Simulation summary

Within r²SCAN+rVV10, RbLi2Sc3O6 (P63/mmc, hexagonal) is found to have a calculated density of 3.99 g cm⁻³, a decomposition energy (negative if stable) of 42 meV atom⁻¹ and a cohesive energy of the solid of 5.97 eV per atom.
Au3Zn (R-3m, rhombohedral) was studied in r²SCAN, where its formation enthalpy equals -0.09 eV per atom.
Mo2SiO6 (Pbcn, orthorhombic) (NM calculation) was studied in r²SCAN, where its atomic volume equals 9.7 A^3/atom.
AgHg2AlTe4 (I-42m, tetragonal) was studied in HSE06 with spin-orbit coupling, where its theoretical band gap equals 0.64 eV.
Within r²SCAN+rVV10, Mg7Br12 (R-3, rhombohedral) is found to have a formation enthalpy of -1.49 eV per atom.
ordered Ca4Mg0.5Cd1.5As2Te3 (P3m1, trigonal) was studied in r²SCAN+rVV10, where its incompressibility equals 48 GPa.
Zn3W3O8 (R-3m, rhombohedral) was studied in HSE, where its theoretical band gap equals 1.52 eV.
the (331) Ru2TaIn surface (Fm-3m, cubic) was studied in r²SCAN+rVV10, where its specific surface energy equals 2.98 J/m².
Within the study of doping limits (r²SCAN+rVV10, against HSE06's band edges), T2-MgAl2C2 (P-3m1, trigonal) is found to have a p-type doping limit relative to the valence band maximum of -0.11 eV, an n-type doping limit below the conduction band minimum of 0.23 eV and a larger of the n-type and p-type doping limits of 0.23 eV.
ZnSiAs2 (Pmc21) was studied in r²SCAN, where its atomic volume equals 21.5 A^3/atom.
Ba4HfTiSe4S4 (Cmmm) was studied in r²SCAN, where its magnetic moment per atom equals 0.00 Bohr magnetons per atom.
Within G0W0@r²SCAN, before the exciton, LaTiTaO6 (P312, trigonal) is found to have a theoretical fundamental gap from G0W0 without electron–hole interaction of 5.64 eV.
Within r²SCAN+rVV10, LiPaO3 (I41/amd, tetragonal) is found to have a weighted surface energy of the Wulff shape of 0.81 J/m², a percentage of total facet area from the dominant form in the equilibrium morphology of 62 %, a particle flatness (Wulff model) of 2.2, an equilibrium crystal shape (ECS) elongation of 1, a sphericity (Wulff construction) of 0.81 and an E_form (5 nm NP) of -3.363 eV per atom.
Within HSE06+D3, InI (Cmcm) is found to have a theoretical band gap of 1.31 eV.
Within r²SCAN+U+rVV10, VF4 (P21/c, monoclinic) is found to have a theoretical band gap of 2.12 eV.
Within r²SCAN+rVV10, ordered Ge0.875Si0.125O2 (Cmmm, orthorhombic) is found to have a calculated density of 6.06 g cm⁻³, a decomposition energy (negative if stable) of 19 meV atom⁻¹ and a cohesive energy of the solid of 5.31 eV per atom.
The (111) surface of Ba4ZnO (P4/nmm) was studied in r²SCAN, where its specific surface energy equals 0.31 J/m².
Within r²SCAN, Hf2Hg (P63/mmc, hexagonal) is found to have a formation enthalpy of -0.04 eV per atom.
Within r²SCAN+rVV10, Ba2TaSbP2 (Pnma, orthorhombic) is found to have an atomic volume of 31.6 A^3/atom.
B23C18N23 (Cm, monoclinic) was studied in r²SCAN, where its calculated density equals 2.18 g cm⁻³, its decomposition energy (negative if stable) equals 27 meV atom⁻¹, its cohesive energy of the solid equals 7.04 eV per atom and its density of states at the Fermi level equals 0.04 per eV per atom.
Experiment gives SnS (Pnma) a volume of 24.54 Å³/atom (diffraction). Within r²SCAN+rVV10, SnS (P63mc) is found to have an atomic volume of 27.4 A^3/atom.
Within HSE06+D3, NaLiCdSnS4 (Pc) is found to have a magnetic moment per atom of 0.00 Bohr magnetons per atom.
Within r²SCAN, AlTcN2 (C2, monoclinic) is found to have a calculated density of 5.65 g cm⁻³, a cohesive energy of the solid of 5.37 eV per atom and a density of states at the Fermi level of 0.249 per eV per atom.
Ni3Ta7O20 (C2/m, monoclinic) was studied in r²SCAN (remark: the magnetic order is undecided), where its highest magnetic moment on any atom equals 1.64 μ_B, its magnetization equals 0.00 T and its energy advantage of parallel spin alignment over the best alternative arrangement equals -1 meV per magnetic atom.
Within r²SCANh, Ti2TaPo(PO4)6 (R3, rhombohedral) is found to have a theoretical smallest direct gap of 1.09 eV and a calculated density of 3.73 g cm⁻³.
Ba3Pt2O7 (Cc, monoclinic) was studied in r²SCAN, where its equilibrium crystal shape (ECS) elongation equals 1.27, its particle flatness (Wulff model) equals 1.22, its percentage of total facet area from the dominant form in the equilibrium morphology equals 43 %, its weighted surface energy of the Wulff shape equals 0.76 J/m², its E_form (5 nm NP) equals -1.749 eV per atom and its sphericity (Wulff construction) equals 0.91.
Within r²SCAN, Pt2B (P63/mmc, hexagonal) is found to have a calculated density of 17.36 g cm⁻³, a cohesive energy of the solid of 6.04 eV per atom and a density of states at the Fermi level of 0.602 per eV per atom.
Ni6Hg2Cd2Zn3Al2 (I4/mmm, tetragonal) was studied in r²SCAN, where its magnetic moment per atom equals 0.00 Bohr magnetons per atom.
Na2CuAs (Cmcm, orthorhombic) was studied in DD-r²SCANH with spin-orbit coupling, where its E_g^dir − E_g (DD-r2SCANH) equals 0.13 eV.
ScGaAl2O6 (Pna21, orthorhombic) was studied in r²SCAN, where its modulus of rigidity (G) equals 72 GPa and its Young's modulus equals 191 GPa.
Within r²SCAN, CuZnAl2GeAs3S2 (C222, orthorhombic) is found to have a theoretical band gap of 0.81 eV.
trigonal HfMo2O8 (P-31c, trigonal) was studied in r²SCAN+rVV10, where its calculated density equals 4.96 g cm⁻³, its decomposition energy (negative if stable) equals 22 meV atom⁻¹ and its cohesive energy of the solid equals 6.33 eV per atom.